Calculated properties

rev-vdW-DF2 run on Q³ α-cristobalite SiO₂(101) surface (4.9 SiOH nm⁻²), band of the O-H stretch of OH bonded to Hf and Si (one mode per cell) at the reacting site after the step O-H* + Hf(NEtMe)4 → O-Hf(NEtMe)3* + HNEtMe, 1.6 nm² surface cell (remark: such values missed their lab check in r2SCAN+rVV10; the product may have lower forms) finished: vibrational frequency in the harmonic approximation = 3609 cm^-1
RPBE ΔSCF on r2SCAN+rVV10 geometries run on bare C54-TiSi2(001), surface Si atom (bonded to 3 Si and 3 Ti, and to O and Ru of the adsorbate; 0.3 Å below the adsorbate-free surface's top heavy atom) beside reacted RuO4 (split into O3Ru (on Si and Ti) and O (on Si and Ti)), coverage 0.64 per nm² (remark: its lab check passed, but had no case like this; the thin slab distorts; the surface is metastable, as it has a lower form; other products may be lower) finished: BE(Si 2p3/2) relative to the Fermi edge with single-line experimental calibration = 99.99 eV, Si 2p3/2 chemical shift referenced to the substrate's own Si 2p3/2 line = 0.91 eV
LDA on r2SCAN+rVV10 geometries run on W/o-Hf₀.₅Zr₀.₅O₂/W stack in short circuit ((001)-oriented Pca2_1 film, (110)-oriented metal), film: ordered alloy of 8 cation planes, electrodes: bcc W strained to the film, interfaces: abrupt, single domain, P reference: cubic fluorite, added N at top interface: 1/2 per outermost cation, P direction: away from top interface (remark: not checked against measurements) finished: ΔΦBn (top interface, vs. stoichiometric interface) = 0.17 eV
PBE0-D3(BJ) on r2SCAN+rVV10 geometries run on a-SiOCN (11 at.% H, Si₄₀O₄₀N₁₈C₁₀H₁₄ supercell), one N2 molecule, at the bottleneck of one cell, ring of 7 Si, 2 N and 5 O atoms, centered 1.76 Å from the nearest atom of the unperturbed glass, shortest contact N–O 2.38 Å (remark: not checked against measurements; the glass is a bond-switching model; for the intact gas, which may also react with the glass) finished: percolation barrier for permeation through the glass, measured from the free gas = 2.13 eV, energy barrier for diffusion along the easiest path through the glass (highest point minus lowest-energy site) = 2.46 eV
optB88-vdW//rev-vdW-DF2 run on HCHO* → HCO* + H* on W(110) (remark: not checked against measurements) finished: reaction energy with each species adsorbed separately = -0.57 eV
DFT-PBEsol run on polar orthorhombic (Pca21) Hf0.5Zr0.5O2 with Ce on 25% of the cation sites, stress-free, one quasi-random Hf12Zr12Ce8O64 cell finished: average low-frequency dielectric constant at constant strain = 31.4, clamped static relative permittivity along a (long axis) = 25.7, static dielectric constant along b at fixed strain = 31.3, static dielectric constant along the polar c axis at fixed strain = 37.1
hybrid DFT (HSE06) run on O-deficient site (V_O) with 2 H added, close to the a-Al₂O₃/a-In₃GaZn₂O₈ interface, in the amorphous In₃GaZn₂O₈, 2.6 Å away from interface 1 (remark: one site in one model; the defect moves or rebonds away from this site; a lower structure may be missing; the passivant doesn't stay bonded at the defect; an unsure charge correction; not checked against measurements) finished: E_bind(2 H) referenced to free atoms, positive for binding, at EF = EV of a-In₃GaZn₂O₈ = 9.79 eV, binding energy of 2 H relative to free atoms (positive = bound), with the Fermi level at midgap of amorphous In₃GaZn₂O₈ = 7.53 eV
ωB97X-D3(BJ) run on first-order saddle point on the gas-phase ligand-exchange pathway from NbF₅ + Si₂H₆ to NbHF₄ + SiH₃SiH₂F, via the spin-singlet route finished: unsigned imaginary frequency νi = 284 cm^-1, length of the additional Nb-Si bond between the two reactants = 3.05 Å, Mayer bond order of the additional Nb–Si bond between the two reactants = 0.20, Hirshfeld partial charge summed over the first reactant's atoms = 0.00 e
rev-vdW-DF2 run on orthorhombic MoCl₂ in Cmce, orthorhombic finished: mean atomic volume = 24.9 Å^3/atom [measured: volume 24.79 Å³/atom (diffraction)]
HSE06 (relaxed in HSE06) run on amorphous gallium zinc oxide (Ga:Zn = 5:1 in atomic ratio) with interstitial hydrogen, 174-atom supercell, sample 1, EF at the CBM, referenced to ½H₂ (remark: a learned potential made the glass; the activation energy is too high, to judge by measurements) finished: formation plus migration energy for long-range diffusion, from the lowest-energy site, charge state +1 = 0.87 eV
B3LYP-D4/C-PCM run on fourth intermediate in the aqueous cleavage of the Hf-O bond of Hf(OH)3-OZr(OH)3 (a cluster model of doped or mixed HfO2) by H3PO4, 3 further explicit waters, etchant at 1 mol/L, a path on which the metal first binds the new group; at this point: with the bond whole and a new group other than water on the metal finished: Hf–O_LG distance (LG: leaving group) = 2.416 Å
r2SCAN+rVV10 run on pseudomorphic Zn on monolayer MoS2 (remark: this method missed its lab check on wetting) finished: wetting energy per atom for monolayer 1 (relative to unstrained bulk metal, negative if wetting is favorable) = 0.92 eV, energy per atom to add ML 2, referenced to strain-free bulk metal = 0.25 eV, energy per atom to add ML 3, referenced to strain-free bulk metal = 0.21 eV, energy per unit area to cover the bare substrate with one monolayer taken from the bulk metal = 1.68 J m-2, per-atom atomization energy of the first adsorbed monolayer, to free atoms and the bare substrate = 0.77 eV
ωB97M-V//ωB97X-D3(BJ) run on gaseous Cr(CO)2⁻, quartet, anion of: dicarbonylchromium (remark: the doublet is spin-contaminated, so the true gap may differ much; a ground state's spin is unsure; spin-contaminated) finished: E_elec(S = 1/2) − E_elec(S = 3/2) = 0.44 eV
DFT-PBEsol run on polar orthorhombic (Pca2_1) HfO₂, Al on 12.5% of cation sites, Ce on 6.25% of cation sites, compensating O vacancies on 3.12% of O sites, no applied stress, random alloy modelled by one Hf₂₆Al₄Ce₂O₆₂ SQS, single-domain, axis convention: 1 the longest axis, 3 parallel to P on the fluorite-referenced branch (remark: not checked against measurements; uncertain, as one strain is very soft) finished: piezoelectric strain coefficient d33 = -9.2 pm/V, piezoelectric strain coefficient d31 = 1.7 pm/V, piezoelectric strain coefficient d32 = -2.8 pm/V, piezoelectric strain coefficient d15 = 1.6 pm/V, piezoelectric strain coefficient d24 = 15.4 pm/V
optB88-vdW//PBE0-D3(BJ) run on gas-phase reaction Hhfac → hfac + H, Hhfac: hexafluoroacetylacetone (enol), hfac: hexafluoroacetylacetonate (remark: not checked against measurements) finished: reaction enthalpy ΔrH at T = 298 K = 414.2 kJ/mol
r2SCAN+rVV10 run on IrAl(001)/PbTiO₃(001)/IrAl(001) capacitor (P4mm film, Ir-terminated electrodes) under short-circuit boundary conditions, thickness 17 cation planes, terminated by TiO₂, IrAl in the CsCl structure strained to match the ferroelectric, abrupt junctions, single-domain state, plane 1 at the interface that P points away from (remark: not checked against measurements; the electrode is strained by up to 8.3%) finished: average cation Bader charge in cation layer 7 = 2.30 e, average cation Bader charge in cation layer 8 = 1.43 e, average cation Bader charge in cation layer 9 = 2.30 e, average cation Bader charge in cation layer 10 = 1.43 e, average cation Bader charge in cation layer 11 = 2.30 e, average cation Bader charge in cation layer 12 = 1.43 e
DFT (r2SCAN) run on amorphous In₂O₃ containing one interstitial N₂ molecule, next to a void, where at charge 0 it settles as molecular N₂, both N atoms lacking metal bonds, Fermi level at the bottom of the conduction band, N₂ gas as the reference state (remark: a learned potential made the glass; not checked against measurements; without dispersion; one site in one model) finished: defect formation energy E^f[X^q] for q = 0 = 0.75 eV
r2SCAN+rVV10 run on wurtzite AlN with La on 33.3% of the cation sites, (0001) film at +3% biaxial strain, one quasi-random Al32La16N48 cell (remark: this method missed its lab check) finished: piezoelectric coupling coefficient kt^2 = 5.1 %
DFT (LDA) run on antiparallel bilayer of PtS2 on H-MoTe2 sliding from AbA BaC to AbA CbA stacking, stacking notation starts at the bottom, capitals mark anions, common in-plane lattice imposed on the layers (remark: not checked against measurements; the LDA lacks long-range dispersion) finished: areal interlayer binding energy with AbA BaC stacking order = 14.23 meV/Å^2
LC-ωPBE-D3(BJ)/SMD//B3LYP-D4 run on ethylenediamine-promoted Si–O bond hydrolysis of the SiO₂ cluster model Si(OSiH₃)₂(OH)-OSiH₃ in water, microsolvated by 3 extra waters, 1 mol/L etchant, associative route (remark: this method missed its lab check; the change with temperature is unreliable) finished: log₁₀(k_TST/s⁻¹) per bond (80 °C, [etchant] = 1 M) = 3.9
DD-PBE0 run on interstitial oxygen in amorphous indium gallium zinc oxide (In:Ga:Zn = 2:1:1), at a site where it rests at charge 0 as a peroxide ion, with O bonded to In at 2.25 Å, In at 2.27 Å, In at 2.28 Å, and O bonded to In at 2.15 Å, In at 2.59 Å, Fermi level at the conduction band minimum, against ½O2 (remark: a learned potential made the glass; not checked against measurements, and a related check on crystals missed; a single hole may be bound too weakly; one site in one model; a lower form of another sort isn't counted) finished: defect formation energy E^f[X^q] for q = -1 = -0.26 eV
PBE0-D3(BJ)//ωB97X-D3(BJ) run on gas-phase ion-pair formation e⁻ + InMe(vinyl) → In(vinyl)⁺ + CH3⁻ + e⁻ (remark: not checked against measurements) finished: 0 K thermochemical threshold energy = 8.54 eV
DFT (r2SCAN) run on amorphous oxide of In and Ga in the atomic ratio 1:2, In atom (with a share of the trapped electrons; neighbours O at 2.07, 2.13, 2.18 and 2.37 Å; nearest metal In at 2.88 Å; 2.19 Å from the defect) at an O vacancy holding one H (charge -1; as H on metal; the missing O was bonded to 4 In; nearest metals In at 2.0 Å, In at 2.1 Å, In at 2.2 Å, In at 2.8 Å and Ga at 3.3 Å) (remark: such values missed their lab check, which had only other elements; a learned potential made the glass; metals trap two of the electrons, and in HSE06 such forms are almost never as stable as charge +1; the sign means little, as η is near 1) finished: nuclear quadrupole interaction constant C_Q(¹¹⁵In) = -251 MHz, asymmetry parameter of the nuclear quadrupole interaction = 0.95
ωB97M-V//ωB97X-D3(BJ) run on the gas-phase dissociation BCl → B + Cl (remark: not checked against measurements) finished: dissociation energy at 0 K = 5.34 eV